DFT-r2SCAN gives rhombohedral RbBiIn2Cl6 (#146) (remark: doubtful: it relaxed to a cell whose proportions differ from the given one's by over 8%) a volume of 34.0 Å³/atom. optB88-vdW gives CN (Pnnm) (remark: without LO-TO splitting) a top optical phonon of 1304 cm-1. In the lab, CN (Pbca) shows a highest zone-centre phonon of 2340 cm⁻¹ (20 K, Raman spectroscopy). DFT-HSE06 predicts that cubic Sc3ZnO (#221) has a lowest optical phonon at the zone centre (negative if imaginary) of 147.0 cm⁻¹. rVV10 gives tetragonal Ni5PTe2 (#139) a bulk modulus of 47 GPa. DFT-r2SCAN predicts that orthorhombic Sr3SiO (#74) has a volume of 25.6 Å³/atom. When Sr3SiO (Pnma) is measured, the volume is 25.54 Å³/atom (diffraction). PET-OMat-S (machine-learned potential) predicts that trigonal Zr4Pt2CN (#164) has a volume of 16.2 Å³/atom. DFT-r2SCAN predicts that Ba2LaAsO6 (C2/m) (remark: doubtful) has a hole mass (harmonic mean over directions) of 1.746 m_e. DFT-PBEsol gives cubic SnGe (#216) ((001) biaxial strain, ε = +3%) a volume of 29.5 Å³/atom. DFT-HSE06 gives V2H (I41/amd) an energy of formation of -0.24 eV/atom. DFT-PBEsol gives orthorhombic MgRuZn (#74) a phonon-limited resistivity at 300 K of 14.9 μΩ cm. DFT-r2SCAN predicts that Mg2Cd4SeTe5 (P3m1) has a hole mass (harmonic mean over directions) of 0.315 m_e. DFT-PBEsol predicts that HfFeNiSi2 (I-4m2) (-2.4% uniaxial strain along [001]) has a volume of 13.1 Å³/atom. vdW-DF-cx gives cubic TaNbCo6 (#225) a Poisson's ratio (Hill average) of 0.262, a longitudinal speed of sound in a polycrystal of 6.429 km/s, a transverse speed of sound in a polycrystal of 3.650 km/s and an elastic Debye temperature of 533.9 K. DD-r2SCANH gives MgZnO2 (P-3m1) (+1% uniaxial strain along [0001]) a calculated band gap of 4.76 eV. In the lab, MgZnO2 (alloy, P63mc) shows a band gap of 4.5 eV (film). DFT-PBEsol predicts that MgCu2HfTe4 (I-42m) (remark: doubtful) has a mean electronic relative permittivity of 10.21 and a long-wavelength refractive index (mean over directions) of 3.195. DFT-HSE06 predicts that rhombohedral Zn5S2Te3 (#160) has a calculated band gap of 1.28 eV. B3LYP predicts that tetragonal Ba3BeN2O (#123) has a calculated smallest direct gap of 1.954 eV. HISS+SOC gives Al5PAsSb3 (Imm2) (at 1 GPa) a calculated band gap of 1.53 eV. MS2 gives Cu2GaSi (P4/mmm) (on the lattice of Ni2GaSi) a density of states within about 0.2 eV of the Fermi level of 0.364 states/eV per atom. PBEsol+D3(BJ) gives trigonal Rb2LiAlH6 (#164) a mean electron mass of 0.42 m_e. rMS-RPBEl gives rhombohedral LaZrAs2 (#166) an energy of formation of -1.38 eV/atom. optB88-vdW predicts that cubic GeTe (Fm-3m) (remark: doubtful: it includes the strain energy of another functional's geometry) has an energy of formation of -0.12 eV/atom. When GeTe (R3m) is measured, the formation enthalpy is -33.5 kJ/mol. r2SCAN+D3(BJ) predicts that Sn4TiS4Se6 (P3m1) (remark: without LO-TO splitting) has a top optical phonon of 338 cm-1. SevenNet-l3i5 (machine-learned potential) gives orthorhombic MgCdZr2Zn2 (#74) (remark: doubtful: it relaxed to a cell whose proportions differ from the given one's by over 8%) an energy of formation of -0.13 eV/atom.